Simulation summary

ordered Ba$_5$Mg$_{0.5}$Cd$_{0.5}$ (I4/mmm, no. 139) by HSE06 → mean atomic volume 58.8 Å³ per atom
tin mercury zinc sulfide (Sn$_2$Hg$_2$ZnS$_5$) (R3m, no. 160) by PBEsol → mean atomic volume 26.6 Å³ per atom
Ba$_2$OS (R$\bar{3}$m, no. 166) by r2SCAN → mean atomic volume 26.6 Å³ per atom
Ba$_3$SSe$_2$ (C2/c, no. 15) by PBEsol → mean atomic volume 34.0 Å³ per atom
intermetallic Ti$_2$AlCu (P4/mmm, no. 123) by HSE06 → mean atomic volume 15.1 Å³ per atom
OPb$_2$Se (I$\bar{4}$2d, no. 122) by HSE06 → mean atomic volume 29.3 Å³ per atom
2H-Se$_2$W (P6$_3$/mmc, no. 194) by r²SCAN+D3(BJ) → mean atomic volume 20.5 Å³ per atom [experiment: volume = 20.15 Å³/atom (diffraction)]
lithium silver gallium telluride (LiAgGa$_2$Te$_4$) (I$\bar{4}$, no. 82), ε_[110] = +1.2%, uniaxial by HSE06 → mean atomic volume 30.5 Å³ per atom
intermetallic CaMgAu$_2$ (P4/mmm, no. 123) by HISS → mean atomic volume 21.1 Å³ per atom
PbSiC (Imm2) by HSE06 → mean atomic volume 18.5 Å³ per atom
Ga$_2$Se$_2$Te (I4$_1$md, no. 109) by LDA → mean atomic volume 27.4 Å³ per atom [experiment: volume = 28.26 Å³/atom (diffraction)]
Ba3Sb2O8 (R-3m), -1.2% biaxial strain in the (0001) plane by PET-OMat-S (machine-learned potential) → mean atomic volume 18.0 Å³ per atom